DFT results

Within r2SCAN, MoWHf2N4 (space group C2/m, No. 12) (P = 3 GPa) is found to have a density of states within about 0.2 eV of the Fermi level of 0.234 states/eV per atom.
Within PBE+D3(BJ), WVS2Se2 (space group P-6m2) is found to have a formation energy of -0.77 eV per atom.
rock-salt BaO was studied in PET-MAD-S 1.6 (machine-learned potential), where its volume equals 21.3 Å³ per atom.
PdPtGe2 (space group Pmn2_1, No. 31) was studied in PBE, where its lattice constant a equals 3.688 Å, its lattice constant b equals 5.813 Å, its lattice constant c equals 6.234 Å, its density equals 11.10 g/cm³, its mean distance to the nearest neighbour equals 2.512 Å and its shortest distance from Pd to its first shell of neighbours equals 2.506 Å.
Within r2SCAN, Si5C3 (space group Pm) (at 12 GPa) is found to have a volume of 10.8 Å³ per atom.
ZrHfO4 (space group Cmmm, No. 65) (+2% [100] uniaxial strain) was studied in PBEsol, where its calculated band gap equals 3.50 eV.
SiO2 (space group C2) (-3% uniaxial strain along [010], other dimensions held) was studied in optB88-vdW (remark: doubtful), where its hole mass (harmonic mean over directions) equals 4.926 m_e.
NiCoGe (space group P3m1, No. 156) was studied in WC, where its density of states within about 0.2 eV of the Fermi level equals 0.782 states/eV per atom, its spin polarisation near the Fermi level equals -16.73 % and its largest spin moment on one atom equals 0.511 μB.
Within CHGNet 0.3.0 (machine-learned potential), Zn4MgS5 (space group R3m, No. 160) (-3.6% [11-20] uniaxial strain) is found to have a volume of 20.5 Å³ per atom.
BaSnO3 (space group Pm-3m) (on the lattice of BaPbO3) was studied in PBEsol (remark: doubtful), where its density of states within about 0.2 eV of the Fermi level equals 0.023 states/eV per atom.
Within LDA, zinc-blende CdS (space group F-43m, No. 216) (remark: doubtful) is found to have an electron effective mass of 0.12 electron masses. As measured, CdS (P63mc) has an electron mass of 0.2 m_e (300 K).
γ-LiBO2 (-1% [001] uniaxial strain) was studied in PBE, where its calculated smallest direct gap equals 7.512 eV. As measured, unstrained LiBO2 (P21/c) has an optical gap of 7.56 eV (vacuum-UV transmission cutoff).